LiWCl6 (R3): calculated and measured properties

Volume: calculated: r²SCAN 25.03 Å³/atom | expt.: 24.23 Å³/atom (293 K, diffraction)